Measurements on unstrained TiIr (phase not stated) find a band gap of 0 eV (a metal, no gap). AM05 gives L10 TiIr ([110] axis strained uniaxially by +0.8%) a calculated energy band gap of 0.00 eV.
PET-OMAD-S+D3(BJ) (machine-learned potential) predicts that triclinic CH3F2NOS (space group P-1, no. 2) (under an applied pressure of 0.5 GPa) has an atomic volume of 10.7 Å³ per atom.
optB88-vdW+U gives T′-La2CuO4 (biaxial ε∥ = +1.6%, (100) plane) an electronic DOS in a window of about ±0.2 eV centered on the Fermi energy of 0.199 states/eV per atom.
PET-OMat-S (machine-learned potential) predicts that monoclinic Ba1 In8 Ni2 Rh4 Sr1 (space group P2/m, no. 10) has a ΔHf of -0.30 eV/atom.
DD-r2SCANH predicts that tetragonal Ca3 O6 Sc2 (space group I4/mmm, no. 139) (in the unit cell of Ca3Al2O6) has a calculated direct band gap of 5.637 eV.
PET-OMAD-S (machine-learned potential) predicts that trigonal C1 N3 Nb3 Ti1 (space group P3m1, no. 156) has an atomic volume of 10.5 Å³ per atom.
As measured, Ga1 Se1 (P63/mmc) has a volume of 24.24 Å³/atom (diffraction). r²SCAN gives tetragonal Ga1 Se1 (space group I4/mmm, no. 139) an atomic volume of 20.4 Å³ per atom.
HSE03 predicts that NiPt3Si8 (space group Pm-3m) (+2.4% biaxial strain in the (110) plane) has an electronic DOS in a window of about ±0.4 eV centered on the Fermi energy of 0.265 states/eV per atom.